Ca6AsP2I3 [No. 12] was studied in PET-OMAD-S (machine-learned potential), where its Voigt–Reuss–Hill shear modulus equals 20.45 GPa, its aggregate Young's modulus Y (VRH) equals 50.65 GPa, its highest Γ-point phonon frequency of the simulation cell equals 268.6 cm^-1, its energy of mixing ΔE_mix (reference states: Ca2PI and Ca2AsI, both in space group R-3m) equals 0.242 meV atom⁻¹, its Poisson's ratio (Hill) equals 0.238 and its longitudinal acoustic velocity (polycrystalline average) equals 4.053 km s⁻¹.

BeZnSTe [R3m] was studied in DFT (PBEsol), where its Voigt–Reuss–Hill shear modulus equals 31.63 GPa, its aggregate Young's modulus Y (VRH) equals 81.34 GPa, its elastic modulus C11 equals 100.6 GPa, its elastic modulus C12 equals 41.31 GPa and its elastic modulus C13 equals 37.23 GPa.

Within PET-OMAD-S (machine-learned potential), Al3P2As [P3m1] is found to have a Voigt–Reuss–Hill shear modulus of 40.36 GPa, an aggregate Young's modulus Y (VRH) of 103.2 GPa, an elastic modulus C11 of 140.0 GPa, an elastic modulus C12 of 51.82 GPa, an elastic modulus C13 of 42.08 GPa and an elastic modulus C33 of 148.3 GPa.

Within DFT (PBEsol), T2-MgAl2C2 (-1.6% biaxial strain in the (11-20) plane) is found to have a Voigt–Reuss–Hill shear modulus of 104.0 GPa, an aggregate Young's modulus Y (VRH) of 254.2 GPa, an elastic strain energy of 5.856 meV atom⁻¹, an average in-plane stress (σxx + σyy)/2 (tensile > 0) of -5.090 GPa and a Poisson's ratio (Hill) of 0.222.

InAl3As4 [P-43m] was studied in DFT (PBEsol), where its Voigt–Reuss–Hill shear modulus equals 35.47 GPa, its aggregate Young's modulus Y (VRH) equals 90.64 GPa, its elastic modulus C11 equals 99.75 GPa, its elastic modulus C12 equals 51.99 GPa and its elastic modulus C44 equals 46.25 GPa.

RbO3Cl [No. 160] was studied in r2SCAN meta-GGA, where its Voigt–Reuss–Hill shear modulus equals 12.30 GPa, its aggregate Young's modulus Y (VRH) equals 31.00 GPa, its elastic modulus C11 equals 43.92 GPa, its elastic modulus C12 equals 14.44 GPa and its elastic modulus C13 equals 15.15 GPa.

In the lab, CdS (hexagonal, P63mc) shows a shear modulus of 15 GPa (polycrystal, 293 K) and a Young's modulus of 42 GPa (polycrystal, 293 K). zinc-blende CdS was studied in DFT (PBEsol), where its Voigt–Reuss–Hill shear modulus equals 17.50 GPa, its aggregate Young's modulus Y (VRH) equals 47.94 GPa, its elastic modulus C11 equals 74.32 GPa, its elastic modulus C12 equals 55.06 GPa and its elastic modulus C44 equals 26.08 GPa.

In the lab, unstrained BeO (P63mc) shows a shear modulus of 161.8 GPa (polycrystal, 298 K). In the lab, unstrained BeO (wurtzite, P63mc) shows a C11 of 460.6 GPa (298 K, ultrasonic), a C12 of 126.5 GPa (single crystal, 298 K, adiabatic) and a C13 of 88.5 GPa (298 K, ultrasonic). In the lab, unstrained BeO (α, P63mc) shows a Young's modulus of 386 GPa (99.5% BeO ceramic). Within DFT (PBEsol), wurtzite BeO [P63mc] (-1.5% biaxial strain in the (0001) plane) is found to have a Voigt–Reuss–Hill shear modulus of 159.0 GPa, an aggregate Young's modulus Y (VRH) of 390.6 GPa, an elastic modulus C11 of 478.8 GPa, an elastic modulus C12 of 153.0 GPa and an elastic modulus C13 of 96.29 GPa.

Within PET-OMAD-S (machine-learned potential), Sc4Se3N [No. 221] is found to have a Voigt–Reuss–Hill shear modulus of 59.83 GPa, an aggregate Young's modulus Y (VRH) of 150.4 GPa, a highest Γ-point phonon frequency of the simulation cell of 327.8 cm^-1, a Poisson's ratio (Hill) of 0.257, a longitudinal acoustic velocity (polycrystalline average) of 6.005 km s⁻¹ and a transverse acoustic velocity vT in polycrystalline form of 3.434 km s⁻¹.

Measurements on LiBr (Fm-3m) at ambient pressure find a C11 of 39.4 GPa (single crystal, 298 K). Measurements on LiBr (NaCl structure, Fm-3m) at ambient pressure find a shear modulus of 15.02 GPa (polycrystal, 298 K, Voigt-Reuss-Hill average of single-crystal constants, from single-crystal elastic constants) and a Young's modulus of 37.67 GPa (polycrystal, 298 K, Voigt-Reuss-Hill average of single-crystal constants, from single-crystal elastic constants). Measurements on LiBr (rock salt, Fm-3m) at ambient pressure find a C12 of 18.8 GPa (single crystal) and a C44 of 19.1 GPa (single crystal). Within DFT (PBEsol), rock-salt LiBr [Fm-3m] (at 10 GPa) is found to have a Voigt–Reuss–Hill shear modulus of 38.17 GPa, an aggregate Young's modulus Y (VRH) of 96.61 GPa, an elastic modulus C11 of 138.0 GPa, an elastic modulus C12 of 33.95 GPa and an elastic modulus C44 of 30.97 GPa.

Within PET-OMAD-S (machine-learned potential), cubic BaCl2 [Fm-3m] is found to have a Voigt–Reuss–Hill shear modulus of 8.75 GPa, an aggregate Young's modulus Y (VRH) of 24.04 GPa, an elastic modulus C11 of 48.68 GPa, an elastic modulus C12 of 23.31 GPa, an elastic modulus C44 of 6.80 GPa and a Poisson's ratio (Hill) of 0.374.

intermetallic TiRhIrAl [No. 99] was studied in MACE-MPA-0 (machine-learned potential) (remark: doubtful: the cell is unstable against strain in DFT), where its Voigt–Reuss–Hill shear modulus equals 50.07 GPa, its aggregate Young's modulus Y (VRH) equals 139.5 GPa, its elastic modulus C11 equals 227.6 GPa, its elastic modulus C12 equals 197.8 GPa, its elastic modulus C13 equals 216.0 GPa and its elastic modulus C33 equals 276.2 GPa.

Within PET-OMat-S (machine-learned potential), Ti3NbN4 [P4/mmm] is found to have a Voigt–Reuss–Hill shear modulus of 140.5 GPa, an aggregate Young's modulus Y (VRH) of 359.9 GPa, an elastic modulus C11 of 454.6 GPa, an elastic modulus C12 of 221.3 GPa, an elastic modulus C13 of 141.8 GPa and an elastic modulus C33 of 550.6 GPa.

In experiments on ScRu (Pm-3m), the Young's modulus is 155 GPa (B2). B2 ScRu was studied in PET-OMAD-S (machine-learned potential), where its Voigt–Reuss–Hill shear modulus equals 48.81 GPa, its aggregate Young's modulus Y (VRH) equals 131.3 GPa, its elastic modulus C11 equals 227.2 GPa, its elastic modulus C12 equals 98.07 GPa, its elastic modulus C44 equals 40.43 GPa and its Poisson's ratio (Hill) equals 0.345.

Measurements on Sr (Fm-3m) find a shear modulus of 6.08 GPa, a Young's modulus of 15.7 GPa, a C11 of 17 GPa (from measured phonon spectra), a C12 of 12.04 GPa (from measured phonon spectra), a C44 of 9.9 GPa (from measured phonon spectra) and a Poisson's ratio of 0.28 (α (A1), 298 K). Within DFT (PBEsol), Sr [No. 225] is found to have a Voigt–Reuss–Hill shear modulus of 6.43 GPa, an aggregate Young's modulus Y (VRH) of 16.48 GPa, an elastic modulus C11 of 15.94 GPa, an elastic modulus C12 of 10.96 GPa, an elastic modulus C44 of 11.88 GPa and a Poisson's ratio (Hill) of 0.282.

L12 AgPt3 [No. 221] was studied in PET-OMAD-S (machine-learned potential), where its Voigt–Reuss–Hill shear modulus equals 64.84 GPa, its aggregate Young's modulus Y (VRH) equals 177.1 GPa, its highest Γ-point phonon frequency of the simulation cell equals 202.4 cm^-1, its mixing energy relative to Pt and Ag in the Fm-3m structure equals 29.05 meV atom⁻¹, its Poisson's ratio (Hill) equals 0.365 and its longitudinal acoustic velocity (polycrystalline average) equals 4.025 km s⁻¹.